trigonal GeBi$_2$Sb$_2$Te$_7$ (space group P$\bar{3}$m1), P$_{Te}$ (next to 3 Ge and 3 Sb), on 1 of 21 sublattice sites | rev-vdW-DF2 | unit-cell parameter a: 4.311 Å | unit-cell parameter c: 23.74 Å | doped-site bond distance d$_{avg}$, averaged over the 6 nearest neighbours: 2.820 Å | ΔV/V (per-atom volumes): -2.032 %
orthorhombic HfTiSi$_4$ (space group Amm2) | revPBE | N(E) within ~0.4 eV of E$_F$: 0.284 states/eV per atom
cubic Si$_7$Ge (space group P$\bar{4}$3m), As$_{Ge}$, on 1 of 4 sublattice sites | r2SCAN (remark: doubtful) | M$_{tot}$ per cell: 0.462 μ_B | largest local magnetic moment (spin contribution): 0.010 μ_B
CrB-type niobium monoboride (space group Cmcm), Se$_{B}$, on 1 of 14 sublattice sites | PBE (remark: doubtful: it includes the strain energy of another functional's geometry) | substitution energy: 3.91 eV
trigonal Ga$_2$AlP$_3$ (space group P3m1), (11$\bar{2}$0) slab, slab thickness = 3.8 Å | LDA | surface energy γ: 0.84 J/m2
fcc platinum, (111) slab, slab thickness = 6.8 Å | PBEsol | WF: 5.93 eV [measured: work function 5.7 eV (fcc, (111) face)]
monoclinic Co$_2$CuAuIn$_3$Al$_3$ (space group Pm) | LDA (remark: doubtful: it includes the strain energy of another functional's geometry) | alloy formation enthalpy from the Pm parent compounds Co$_2$Au$_2$In$_3$Al$_3$ and Co$_2$Cu$_2$In$_3$Al$_3$: 27.15 meV atom⁻¹
W2SSeTe2 (space group P3m1), neutral H interstitial, 24-atom cell, from the pure elements | LDA (remark: doubtful: it includes the strain energy of another functional's geometry) | formation energy: 0.57 eV
1T-hafnium disulfide (space group P$\bar{3}$m1), free-standing 2D crystal, 1L | r²SCAN+D3(BJ) | valence band maximum below the vacuum level: 6.70 eV
vacancy-ordered double perovskite rubidium hexaiodoplatinate, Se$_{I}$, on 1 of 24 sublattice sites | HSE06 | M$_{tot}$ per cell: 1 μ_B | largest local magnetic moment (spin contribution): 0.512 μ_B
YBCO (YBa2Cu3O7), N substituting for O (site 2 of 4), 7.14% N | r2SCAN (remark: doubtful: the average over energy may be far from the value at the Fermi level itself, and can even change the other way) | N(E) within ~0.4 eV of E$_F$: 0.340 states/eV per atom
monoclinic Co$_3$Pd$_4$ (space group C2/m), (100) slab, slab thickness = 10.5 Å | LDA | WF: 5.13 eV
rhombohedral Sn$_4$S$_6$TeSe (space group R3m) | B3LYP (remark: doubtful: it includes the strain energy of another functional's geometry) | alloy formation enthalpy from the R$\bar{3}$m parent compounds Sn$_2$S$_3$Se and Sn$_2$S$_3$Te: 4.168 meV atom⁻¹
rhombohedral Mg$_2$Cd$_2$HgTe$_5$ (space group R3m) | PBEsol | E$_{form}$: -0.50 eV per atom
hexagonal gallium selenide (GaSe) (space group P6$_3$/mmc) | PBE | E$_{form}$: -0.38 eV per atom [measured: GaSe (phase not stated): formation enthalpy -161.2 kJ/mol, or -0.8354 eV/atom]
rhombohedral GdYPt$_2$Bi$_2$ (space group R3m), Sr$_{Y}$, on 1 of 4 sublattice sites | PBEsol | substitution energy: 1.14 eV